[PBE] ErNi₂Ge (#62): E_f = -0.64 eV per atom
[LDA] ordered Sn₀.₃₇₅Si₀.₆₂₅ (#160) (remark: doubtful: it includes the strain energy of another functional's geometry): E_f = 0.14 eV per atom
[PET-OMat-S (machine-learned potential)] AlB₃N₄ (#25) (remark: doubtful: it includes the strain energy of another functional's geometry): E_f = -0.88 eV per atom
[rev-vdW-DF2] MoSbS₃ (#156): E_f = -0.22 eV per atom
[r²SCAN] LaZn₅ (#191) (remark: doubtful: it includes the strain energy of another functional's geometry): E_f = -0.34 eV per atom; vs expt.: formation enthalpy -188.4 kJ/mol (powder, 298 K, solution calorimetry in liquid tin)
[MACE-MPA-0 (machine-learned potential)] La₃ScO₆ (#38): E_f = -3.60 eV per atom
[PBEsol] LiAgF₂ (#8): E_f = -1.89 eV per atom
[LAK] NiPtGeSi (#31) (remark: doubtful: it includes the strain energy of another functional's geometry): E_f = -0.37 eV per atom
[LDA] Co₂AgPd₂Si₅ (#99) (remark: doubtful: it includes the strain energy of another functional's geometry): E_f = -0.26 eV per atom
[PBEsol] ordered CoGe₀.₅Si₀.₅ (#11): E_f = -0.44 eV per atom
[LDA] In₆S₇ (#11) (remark: doubtful: it includes the strain energy of another functional's geometry): E_f = -0.63 eV per atom
[PBE+D3(BJ)] Mo₂W₂Se₇Te (#156): E_f = -0.54 eV per atom
[PET-OMat-S (machine-learned potential)] Mn₂RhPd (#123) (remark: not the ground state): E_f = -0.21 eV per atom
[r²SCAN+D4] ordered LiCl₀.₈Br₀.₂ (#166) (remark: doubtful: it includes the strain energy of another functional's geometry): E_f = -2.07 eV per atom
[PET-MAD-S 1.6 (machine-learned potential)] Hg₃SeTe₂ (#44): E_f = -0.22 eV per atom
[PET-OMat-S (machine-learned potential)] BiSbSe3, sheet: E_f = -0.32 eV per atom